crystal & space group & experiment & method & energy of formation [eV per atom] \\
\hline
CdK2Se2SiTe2 & Fmm2 & - & r2SCANh & -0.92 \\
AlZn3 & P-6m2 & - & r2SCAN meta-GGA & 0.06 \\
CsGaTe2 & C2/m & - & r2SCAN+rVV10 & -0.86 \\
Fe8MnZr3 & R3m & - & r2SCAN meta-GGA & -0.17 \\
TaNbSiTe4 & P21/c & - & r2SCAN+rVV10 & -0.51 \\
Al2C5N2Si5 & R3m & - & r2SCAN meta-GGA & -0.65 \\
CoNi2 & I4/mmm & - & r2SCAN meta-GGA & -0.01 \\
B6O11Sr2 & P2/c & - & r2SCAN+rVV10 & -2.77 \\
AsCd2InS2 & Cmc21 & - & HSE06 hybrid DFT & -0.58 \\
BeCuF4 & C2/c & - & r2SCAN+U & -2.67 \\
MgBiSb2 & P21/m & - & r2SCAN+rVV10 & -0.07 \\
NiGe2SiO7 & P21 & - & r2SCAN+U & -2.08 \\
Bi4Ge3S6Se6 & R3c & - & r2SCAN meta-GGA & -0.35 \\
F2K4O2 & C2/m & - & r2SCAN+rVV10 & -2.06 \\
PtSb2Sr2 & Cmc21 & - & r2SCAN meta-GGA & -1.05 \\
Bi6S4Sr & R-3m & - & r2SCAN meta-GGA & -0.60 \\
InSc7Se16Sn4 & R3m & - & r2SCAN+rVV10 & -1.34 \\
AsSiTe & Pnna & - & HSE06+D3 & -0.05 \\
Sm5YN4 & P2/c & - & r2SCAN meta-GGA & -1.38 \\
Ge4In3Ir3 & Im-3m & - & r2SCAN meta-GGA & -0.33 \\
infinite-layer CaCuO2 & - & - & r2SCAN+U & -2.05 \\
Al6As4Ga3Sb5 & Imm2 & - & r2SCAN+rVV10 & -0.36 \\
As7B55BeSi7 & P1 & - & r2SCAN+rVV10 & -0.13 \\
Cu10O6Sr & C222 & - & r2SCAN+U & -0.85 \\
B20Th3Y5 & P1 & - & r2SCAN meta-GGA & -0.63 \\
Te2Zn & Pa-3 & - & r2SCAN+rVV10 & -0.23 \\
Mg6GeO8 & Fm-3m & - & r2SCAN meta-GGA & -2.77 \\
GaHfNI & Cmcm & - & r2SCAN+rVV10 & -1.17 \\
W3C2 & R-3c & - & r2SCAN meta-GGA & 0.10 \\
Sn4O7F & Imm2 & - & r2SCAN meta-GGA & -1.83 \\
η-MgZn2 & P63/mmc & formation enthalpy = -0.113 eV/atom (298 K, tin solution calorimetry) & r2SCAN meta-GGA & -0.17 \\
V3Be7Si2 & R3m & - & r2SCAN meta-GGA & -0.26 \\